GGA-PBEsol predicts that chromium monosilicide (P2₁3, #198) ((001) in-plane biaxial strain of +1%) has a density of 5.549 g/cm³, a mean nearest-neighbour distance of 2.300 angstrom, a distance from chromium to the closest atom in its first coordination shell of 2.300 angstrom, a maximum distance from Cr to its first-shell neighbors of 2.822 angstrom and an ε_zz (z normal to the (001) plane) of -0.597 %. Experiment gives unstrained CrSi (B20, P213) a density of 5.38 g/cm³.
GGA-PBE gives zinc-blende hafnium(IV) carbide a density of 9.880 g/cm³, a mean nearest-neighbour distance of 2.183 angstrom, a cell length a of 5.041 angstrom and a minimum nearest-neighbour distance for Hf of 2.183 angstrom. Experimentally, HfC (NaCl type, Fm-3m) has a density of 12.52 g/cm³ (X-ray).
PBE+D3(BJ) gives SbBiCl₄I₄ (Pmmm, #47) a density of 4.926 g/cm³, a mean nearest-neighbour distance of 2.736 angstrom, a cell length a of 4.163 angstrom, a lattice parameter b of 8.875 angstrom, a lattice parameter c of 8.942 angstrom and an avg. NN distance at the Bi site (2 neighbors) of 2.677 angstrom.
PBE+D3(BJ) predicts that BiNbP2I2 (P2/m) has a density of 6.243 g/cm³, a mean nearest-neighbour distance of 2.636 angstrom, a cell length a of 6.176 angstrom, a lattice parameter b of 3.780 angstrom, a lattice parameter c of 7.121 angstrom and an interaxial angle β in the conventional cell of 98.83 °.
DFT-LDA predicts that Ta₄AlGeC₂ (P6̄m2, #187) has a density of 12.79 g/cm³, a mean nearest-neighbour distance of 2.306 angstrom, a cell length a of 3.118 angstrom, a lattice parameter c of 13.07 angstrom and an avg. NN distance at the Ta site (3 neighbors) of 2.159 angstrom.
GGA-PBEsol predicts that Au (Fm-3m) (-2.25% biaxial strain in the (001) plane) has a density of 19.36 g/cm³, a mean nearest-neighbour distance of 2.821 angstrom, a distance from gold to the closest atom in its first coordination shell of 2.821 angstrom, a maximum distance from Au to its first-shell neighbors of 2.913 angstrom and an ε_zz (z normal to the (001) plane) of 3.998 %. In experiments on unstrained Au (fc cubic, Fm-3m), the density is 19.3 g/cm³ (293 K).
GGA-PBEsol predicts that HfNb₂Si₃ (Cmmm, #65) has a density of 7.797 g/cm³, a mean nearest-neighbour distance of 2.610 angstrom, a cell length a of 3.627 angstrom, a lattice parameter b of 4.635 angstrom, a lattice parameter c of 11.37 angstrom and an avg. NN distance at the Nb site (12 neighbors) of 2.837 angstrom.
r²SCAN gives zinc-blende GaP (F-43m) a density of 4.135 g/cm³, a mean nearest-neighbour distance of 2.359 angstrom, a cell length a of 5.448 angstrom and an avg. NN distance at the P site (4 neighbors) of 2.359 angstrom. In the lab, it shows a density of 4.138 g/cm³ (zinc blende) and a = 5.45 Å (zinc blende).
GGA-PBEsol predicts that B2 nickel monoaluminide (Pm3̄m, #221) has a density of 6.062 g/cm³, a mean nearest-neighbour distance of 2.479 angstrom, a cell length a of 2.863 angstrom and an avg. NN distance at the Ni site (12 neighbors) of 2.607 angstrom. Experiment gives NiAl (Pm-3m) a density of 5.88 g/cm³ (polycrystal, 99.5% dense, field-sintered) and a = 2.887 Å (B2).
GGA-PBE gives Ge₃Hf₃N₈ (P6̄, #174) a density of 6.797 g/cm³, a mean nearest-neighbour distance of 1.926 angstrom, a cell length a of 8.616 angstrom, a lattice parameter c of 3.289 angstrom and an avg. NN distance at the Hf site (4 neighbors) of 2.042 angstrom.
GGA-PBE gives wurtzite germanium carbide (P6₃mc, #186) a density of 5.761 g/cm³, a mean nearest-neighbour distance of 1.991 angstrom, a cell length a of 3.247 angstrom, a lattice parameter c of 5.343 angstrom and a minimum nearest-neighbour distance for Ge of 1.991 angstrom.
DFT-LDA predicts that La₂Fe₃AuSi₄ (P4̄m2, #115) (remark: not the ground state) has a density of 7.765 g/cm³, a mean nearest-neighbour distance of 2.482 angstrom, a cell length a of 4.028 angstrom, a lattice parameter c of 9.948 angstrom and an avg. NN distance at the Fe site (4 neighbors) of 2.306 angstrom.
GGA-PBEsol predicts that MgZnH₃F (Amm2, #38) has a density of 3.139 g/cm³, a mean nearest-neighbour distance of 1.830 angstrom, a cell length a of 2.878 angstrom, a lattice parameter b of 6.301 angstrom, a lattice parameter c of 6.516 angstrom and a Zn-site bond distance averaged over the first neighbor shell of 1.706 angstrom.
DFT-LDA gives FeP (F-43m) a density of 4.998 g/cm³, a mean nearest-neighbour distance of 2.108 angstrom, a cell length a of 4.868 angstrom and an avg. NN distance at the P site (4 neighbors) of 2.108 angstrom. Experiment gives FeP (MnP type, Pnma) a density of 6.07 g/cm³ (298 K).
GGA-PBE gives 2H-indium monoarsenide a density of 5.314 g/cm³, a mean nearest-neighbour distance of 2.678 angstrom, a cell length a of 4.368 angstrom, a lattice parameter c of 7.175 angstrom and a minimum nearest-neighbour distance for In of 2.678 angstrom. Experimentally, it has a = 4.274 Å (wurtzite). Experimentally, InAs (sphalerite, F-43m) has a density of 5.71 g/cm³.
GGA-PBEsol gives ordered Sc₀.₈Ga₀.₂N (R3̄m, #166) a density of 4.919 g/cm³, a mean nearest-neighbour distance of 2.203 angstrom, a cell length a of 3.138 angstrom, a lattice parameter c of 37.94 angstrom and an avg. NN distance at the Ga site (6 neighbors) of 2.161 angstrom.
GGA-PBE gives CrV₃O₆ (R3m, #160) a density of 2.665 g/cm³, a mean nearest-neighbour distance of 1.749 angstrom, a cell length a of 6.017 angstrom, a lattice parameter c of 17.94 angstrom and an avg. NN distance at the Cr site (3 neighbors) of 1.790 angstrom.
GGA-PBEsol gives fluorite-type tin(IV) oxide a density of 7.592 g/cm³, a mean nearest-neighbour distance of 2.204 angstrom, a cell length a of 5.090 angstrom and an avg. NN distance at the Sn site (8 neighbors) of 2.204 angstrom. In experiments on SnO2 (tetragonal, P42/mnm), the density is 6950 kg/m³ (293 K).
GGA-PBEsol gives Mn₃Fe₃Cd₂ (P6̄m2, #187) (remark: doubtful) a density of 8.931 g/cm³.
GGA-PBEsol gives CsCl-type PdZn a density of 10.43 g/cm³, a mean nearest-neighbour distance of 2.610 angstrom, a cell length a of 3.013 angstrom and an avg. NN distance at the Pd site (8 neighbors) of 2.610 angstrom.
r²SCAN predicts that HfNb3Mo2C3 (P3m1) has a density of 9.160 g/cm³, a mean nearest-neighbour distance of 2.174 angstrom, a cell length a of 3.124 angstrom, a lattice parameter c of 14.70 angstrom and an avg. NN distance at the Hf site (3 neighbors) of 2.246 angstrom.
r²SCAN gives Hg3Zn3OTe5 (P3m1) a density of 6.906 g/cm³, a mean nearest-neighbour distance of 2.579 angstrom, a cell length a of 4.347 angstrom, a lattice parameter c of 21.33 angstrom and an avg. NN distance at the O site (4 neighbors) of 2.442 angstrom.
GGA-PBEsol gives Fe₂PtPd (Pmmm, #47) a density of 12.88 g/cm³, a mean nearest-neighbour distance of 2.648 angstrom, a cell length a of 2.679 angstrom, a lattice parameter b of 3.708 angstrom, a lattice parameter c of 5.362 angstrom and an avg. NN distance at the Pd site (12 neighbors) of 2.665 angstrom.
GGA-PBEsol gives AuCd₃ (Pm3̄m, #221) a density of 11.54 g/cm³, a mean nearest-neighbour distance of 3.007 angstrom, a cell length a of 4.252 angstrom and an avg. NN distance at the Cd site (12 neighbors) of 3.007 angstrom. Experimentally, AuCd3 (Cu3P type, P63cm) has a density of 10.88 g/cm³ (X-ray density, X-ray diffraction).
PBE+D3(BJ) predicts that TiSnSe₃Te (P3m1, #156) has a density of 5.974 g/cm³, a mean nearest-neighbour distance of 2.668 angstrom, a cell length a of 3.729 angstrom, a lattice parameter c of 12.26 angstrom and an avg. NN distance at the Ti site (6 neighbors) of 2.679 angstrom.
GGA-PBEsol gives TiSnS₄ (Pc, #7) a density of 4.295 g/cm³, a mean nearest-neighbour distance of 2.454 angstrom, a cell length a of 5.937 angstrom, a lattice parameter b of 6.305 angstrom, a lattice parameter c of 6.153 angstrom and an interaxial angle β in the conventional cell of 98.18 °.
GGA-PBEsol gives ordered Ge₀.₂Si₀.₈ (R3m, #160) a density of 2.993 g/cm³, a mean nearest-neighbour distance of 2.360 angstrom, a cell length a of 3.873 angstrom, a lattice parameter c of 47.41 angstrom and an avg. NN distance at the Ge site (4 neighbors) of 2.386 angstrom.
PBE+D3(BJ) predicts that TaNF (P3m1, #156) has a density of 8.828 g/cm³, a mean nearest-neighbour distance of 2.091 angstrom, a cell length a of 3.163 angstrom and an avg. NN distance at the N site (3 neighbors) of 1.995 angstrom.
GGA-PBEsol gives Pt₄AgPdSn₂ (R3m, #160) a density of 15.58 g/cm³, a mean nearest-neighbour distance of 2.739 angstrom, a cell length a of 4.521 angstrom, a lattice parameter c of 22.26 angstrom and a Pt-site bond distance averaged over the first neighbor shell of 2.879 angstrom.
GGA-PBE gives B2 MgLu (Pm3̄m, #221) a density of 6.406 g/cm³, a mean nearest-neighbour distance of 3.225 angstrom, a cell length a of 3.724 angstrom and an avg. NN distance at the Lu site (8 neighbors) of 3.225 angstrom. In the lab, MgLu (Pm-3m) shows a = 3.7 Å (diffraction).
GGA-PBEsol predicts that hcp Sn (P63/mmc) has a density of 7.563 g/cm³, a mean nearest-neighbour distance of 3.316 angstrom, a cell length a of 3.341 angstrom, a lattice parameter c of 5.394 angstrom and an avg. NN distance at the Sn site (12 neighbors) of 3.328 angstrom. In experiments on Sn (white tin (β, body-centred tetragonal), I41/amd), the density is 7.3 g/cm³.
GGA-PBE predicts that Heusler ScPd2In (Fm-3m) has a density of 8.653 g/cm³, a mean nearest-neighbour distance of 2.853 angstrom, a cell length a of 6.589 angstrom and an avg. NN distance at the Pd site (8 neighbors) of 2.853 angstrom.